{"formula": "β-Ge3N4", "sg": "P63/m", "case": "C substituting for N (site 1 of 2), 1 in 16", "xc": "PBE+D3", "net spin moment of the cell [μB]": 1, "largest spin moment on one atom [μB]": 0.591}
{"formula": "Sn4SiGe5", "sg": "R3m", "xc": "GFN1-xTB (tight binding)", "shear modulus (Hill average) [GPa]": 19.21, "Young's modulus (Hill average) [GPa]": 51.99, "elastic constant C11 [GPa]": 81.75, "elastic constant C12 [GPa]": 47.02, "elastic constant C13 [GPa]": 42.39, "elastic constant C33 [GPa]": 105.5}
{"formula": "WMoS₃Te", "sg": "P3m1", "case": "Cl_{Te}, 1/4 substitution", "xc": "PBE+D3(BJ)", "calculated gap between filled and empty levels [eV]": 0.000}
{"formula": "ZrHfGeSiO8", "sg": "Pmmm", "xc": "AM05", "remark": "doubtful: the cell and its end members may not have kept one structure", "energy of mixing from ZrGe2SiO8 and ZrHf2SiO8 in the Pmmm structure [meV/atom]": 20.63}
{"formula": "YScTa₂O₈", "sg": "P2", "case": "V_{Ta}⁰ (site 1 of 2), supercell size: 24 atoms", "xc": "DFT (r2SCAN)", "mean outward shift of the defect site's first shell of neighbours [Å]": 0.257, "largest shift of a host atom [Å]": 0.767}
{"formula": "Na₅C₃N₆", "sg": "Im3̄m", "case": "O_{C}, 1/6 substitution", "xc": "WC", "substitution energy [eV]": 2.57}
{"formula": "ZrTiO₄(001) surface", "sg": "I4₁/a", "case": "t_film = 7.8 Å", "xc": "DFT (LDA)", "ionization potential [eV]": 7.48}
{"formula": "ottemannite Sn₂S₃(010) surface", "case": "t_film = 7.6 Å", "xc": "DFT-PBE", "remark": "doubtful: it includes the strain energy of another functional's geometry", "surface energy [J/m²]": 0.35}
{"formula": "Ga₂TeSe", "sg": "P3̄m1", "case": "two-dimensional crystal, layer number N = 1", "xc": "PBE0@PBE", "calculated band gap [eV]": 2.64, "experiment": "GaTe0.5Se0.5 (alloy, monoclinic, C2/m): band gap 1.8 eV (nanostructure, photoluminescence)"}
{"formula": "InAlS₃", "sg": "R32", "xc": "MACE-MPA-0 (machine-learned potential)", "volume [Å³ per atom]": 20.0}
{"formula": "Ni₂GeSi", "sg": "Pmc2₁", "xc": "MACE-MPA-0 (machine-learned potential)", "remark": "without LO-TO splitting", "top optical phonon [cm⁻¹]": 342}
{"formula": "GaAl₄As₅(100) surface", "sg": "Imm2", "case": "t_film = 6.0 Å", "xc": "HSE06@PBE", "ionization potential [eV]": 5.68}
{"formula": "CuBiSCl2", "sg": "Cmcm", "case": "(100) surface, 8.0 Å film", "xc": "DFT-PBE", "electron affinity [eV]": 4.40}
{"formula": "Ti₂Mo₂CN₃(100) surface", "sg": "Imm2", "case": "t_film = 5.7 Å", "xc": "DFT-PBEsol", "density of states within about 0.2 eV of the Fermi level [states/eV per atom]": 0.388}
{"formula": "2H-TaS₂", "xc": "PBE+D3(BJ)", "energy of formation [eV per atom]": -1.16, "experiment": "formation enthalpy -354 kJ/mol (powder, Kubaschewski's thermochemical tables)"}
{"formula": "LaNiSi", "sg": "I4₁md", "case": "V_{La}⁰, supercell size: 30 atoms", "xc": "DFT (LDA)", "mean outward shift of the defect site's first shell of neighbours [Å]": 0.005, "largest shift of a host atom [Å]": 0.067}
{"formula": "Cu3Au-type Au₃Li(111) surface", "case": "t_film = 6.9 Å", "xc": "DFT-PBE", "remark": "doubtful: it includes the strain energy of another functional's geometry", "surface energy [J/m²]": 0.84}
{"formula": "RbSrCO₃F", "case": "(112̄0)-oriented slab, ≈8 Å thick, O → S substitution at the outermost O sites", "xc": "LAK", "electron affinity [eV]": 2.08}
{"formula": "GaAlAsSb(112̄0) surface", "sg": "P3m1", "case": "t_film = 6.3 Å", "xc": "hybrid DFT (HSE06)", "calculated smallest direct gap [eV]": 1.494}
{"formula": "Al8P7As", "sg": "R3m", "case": "neutral Al vacancy (site 2 of 8), 48-atom cell, from the pure elements", "xc": "DFT-PBE", "defect formation energy [eV]": 4.99}
{"formula": "YSc₂N₃", "sg": "P2/m", "case": "S_{N} (site 4 of 4), 1/12 substitution", "xc": "DFT (r2SCAN)", "calculated widest gap near the Fermi level [eV]": 0.374, "calculated gap between filled and empty levels [eV]": 0.000}
{"formula": "GeSi₇", "sg": "Pm", "xc": "RPBE", "calculated widest gap near the Fermi level [eV]": 0.600, "calculated gap between filled and empty levels [eV]": 0.600}
{"formula": "CoFe(100) surface", "sg": "Cmmm", "case": "t_film = 8.3 Å", "xc": "DFT-PBEsol", "net moment [μB per atom]": 2.20}
{"formula": "Sr₃CrN₃(0001) surface", "sg": "P6₃/m", "case": "t_film = 13.1 Å", "xc": "DFT-PBE", "remark": "doubtful", "surface energy [J/m²]": 0.62}